crystal  space group  case  functional  remark  result  measured
hafnium ditelluride  P-3m1, No. 164  nanosheet, 1-layer  r²SCAN  -  WF 4.77 eV  -
WTaO₄  P-42₁m, No. 113  neutral missing tungsten atom, 24-site supercell, all Δμ = 0 relative to the elemental phases  SCAN  doubtful: it includes the strain energy of another functional's geometry  defect formation energy -0.14 eV  -
ordered Ge₀.₉Si₀.₁  R3m, No. 160  neutral interstitial copper, Si-rich case, periodic cell with 40 atoms  PET-OMAD-S (machine-learned potential)  -  defect formation energy 1.38 eV  -
CuPt-type In₀.₅Al₀.₅P  -  (11-20) surface plane, d_slab = 4.0 Å  GGA-PBE  -  ionization potential 5.94 eV  -
Ag₄Al₃GaO₈  R-3m, No. 166  -  GGA-PBEsol  -  bulk modulus K 168 GPa  -
ZrTi₂SnTe₈  P2/m, No. 10  nanosheet, 1-layer  r²SCAN  -  WF 5.04 eV  -
Ba₂SrO₃  P-3m1, No. 164  lanthanum-for-barium substitution, 25% La doping  PW91  doubtful  net spin magnetisation per cell 0.207 μ_B; largest local spin magnetic moment μ_spin 0.030 μ_B  -
InSbTe₃  R3m, No. 160  nanosheet, 1-layer  optB88-vdW  doubtful  ionization potential 4.21 eV  -
MoAl12  Im-3  -  MACE-MPA-0 (machine-learned potential)  -  volume 16.4 Å^3/atom  -
tantalum tetratelluride  P4/mcc, No. 124  (110) surface plane, d_slab = 13.8 Å  HSEsol  doubtful  WF 3.98 eV  -
ordered Hf₀.₂₅Zr₀.₇₅S₂  P-3m1, No. 164  nanosheet, 1-layer  DFT-LDA  -  ionization potential 6.55 eV  -
FeCoPtNi  Pmmm, No. 47  aluminum-for-nickel substitution, 25% Al doping  LAK  -  DOS within ~0.4 eV of EF 0.378 states/eV per atom; spin polarization near EF -43.75 %; net spin magnetisation per cell 23.23 μ_B; largest local spin magnetic moment μ_spin 3.207 μ_B  -
TaWS₄  Cm, No. 8  nanosheet, 2L  optB88-vdW  -  DOS within ~0.2 eV of EF 0.430 states/eV per atom  -
aluminum arsenide  -  (110) surface plane, d_slab = 4.0 Å  r²SCAN  -  surface energy 0.69 J m-2  -
H₂Cd₂O₂BrCl  P3m1, No. 156  (11-20) surface plane, d_slab = 9.2 Å  GGA-PBEsol  -  ionization potential 6.82 eV  -
FePd  P63/mmc  (10-10) surface, 9.3 Å film  GGA-PBEsol  -  total magnetic moment per atom 1.64 μB/atom  -
Ga₆Se₃Te₂S  -  nanosheet  HSE06@PBE  doubtful  conduction band minimum below the vacuum level 3.18 eV  -
CuAl₃  C2/m, No. 12  tin-for-aluminum substitution (next to 9 Al and 3 Cu), 1/27 substitution  GGA-PBE  -  DOS within ~0.4 eV of EF 0.343 states/eV per atom  -
Ta₃NbN₄O₄  P1, No. 1  -  HSE06@PBE  -  theoretical energy gap 3.20 eV  -
antimony trisulfide  -  titanium-for-antimony substitution (3-fold site) in a sheet, 1/12 substitution  AM05  doubtful  WF 4.69 eV  -
Ti3SnS8  P-3m1  -  PBE+rVV10L  -  DOS within ~0.4 eV of EF 0.208 states/eV per atom  -
TiO2  Pnma  (001) surface, 4.5 Å film  PBEsol+U  -  ionization potential 5.95 eV  TiO2 (P42/mnm): ionisation energy 7.36 eV (single crystal, (001) face, photoelectron spectroscopy)
Ti3CN2  Immm  -  MACE-MPA-0 (machine-learned potential)  -  minimum optical phonon frequency ω_min at the Γ point (imaginary modes negative) 196.8 1/cm  -
Ca₂Mg₂CdCuS₆  P31m, No. 157  -  BLYP  doubtful: the cell and its end members may not have kept one structure  mixing energy relative to CaMgCuS₃ and CaMgCdS₃ in the P-62m structure -0.029 meV per atom  -